Within HSE06, the (100) surface of BiF3 (bismuth trifluoride) (#62) (9.8 Å thick layer) is found to have a theoretical band gap of 5.80 eV.
Within r2SCAN, Ga2N5Sc3 (100) (#12) (18.0 Å thick layer) is found to have a theoretical band gap of 1.16 eV.
The (11-20) surface of GaBNSb (P3m1) (5.2 Å film) was studied in PBEsol, where its theoretical band gap equals 0.00 eV.
Within PBE, Li2O2Pd (010) (#71) (3.8 Å thick layer) is found to have a theoretical band gap of 1.31 eV.
wurtzite zinc telluride (10-10) (#186) (11.3 Å thick layer) was studied in PBE+D3, where its theoretical band gap equals 1.87 eV. When ZnTe (P63mc) is measured, the band gap is 2.3 eV (nanostructure, micro-photoluminescence of single nanowires at room temperature).
wurtzite aluminum phosphide was studied in LDA, where its theoretical band gap equals 1.80 eV. In experiments on AlP (F-43m), the band gap is 2.45 eV (300 K, indirect absorption edge).
Within PBEsol, the (001) surface of FeGa3 (iron trigallide) (#136) (6.6 Å thick layer) (remark: doubtful) is found to have a theoretical band gap of 0.00 eV.
YGa3O6 (R3) was studied in PBE0@PBE, where its theoretical band gap equals 4.97 eV.
GeMg2O8SiZn2 (#8) was studied in HSE06@PBE, where its theoretical band gap equals 4.75 eV.
Within HSE06@PBE, AlGaIn6N8 (#8) is found to have a theoretical band gap of 1.24 eV.
Within r2SCAN, FeB-type titanium monosilicide (010) (7.2 Å thick layer) is found to have a theoretical band gap of 0.00 eV. Experimentally, bulk TiSi (Pnma) has a band gap of 0 eV (metallic, no gap).
AlCd (#166) was studied in PBEsol, where its theoretical band gap equals 0.00 eV.
AlAsB2P2 (11-20) (#156) (7.0 Å thick layer) was studied in PBE, where its theoretical band gap equals 0.77 eV.
Within HSE06@PBE, the (110) surface of 3C-SiC (F-43m) (7.7 Å film, hydrogen-capped) is found to have a theoretical band gap of 3.04 eV. Experimentally, bulk SiC (3C, F-43m) has a band gap of 2.2 eV (298 K).
The (001) surface of CsI (Fm-3m) (15.3 Å film) was studied in HSE06, where its theoretical band gap equals 4.92 eV. Measurements on bulk CsI (Pm-3m) find a band gap of 6.0 eV.
Within r2SCAN, CN2Ti2Zr (110) (#139) (8.8 Å thick layer) is found to have a theoretical band gap of 0.00 eV.
Within PBE, the (100) surface of ε-Ag3Sn (Pmmn) (7.2 Å film) is found to have a theoretical band gap of 0.00 eV. When bulk Ag3Sn (Pmmn) is measured, the band gap is 0 eV (a metal, no gap).
rock-salt barium sulfide (#225) was studied in GW (G₀W₀@PBE), where its theoretical band gap equals 3.31 eV. Experiment gives it a band gap of 3.8 eV (rock salt).
GeSiO4 (P21) was studied in PBEsol, where its theoretical band gap equals 3.95 eV.
B2 TiZn (#221) was studied in SCAN, where its theoretical band gap equals 0.00 eV.
AgClCs2F5In (#107) was studied in HSE06@PBE, where its theoretical band gap equals 3.71 eV.
GaAl2PAs2 (Imm2) was studied in HSE06@PBE, where its theoretical band gap equals 2.16 eV.
OSZn2 (#115) was studied in HSE06, where its theoretical band gap equals 1.76 eV. Experiment gives ZnO0.5S0.5 (alloy) a band gap of 2.6 eV (film).
Within LDA, a film with its surfaces parallel to the (111) planes of AlSc3 (ca. 10 Å thick, outermost scandium exchanged for magnesium) is found to have a theoretical band gap of 0.00 eV.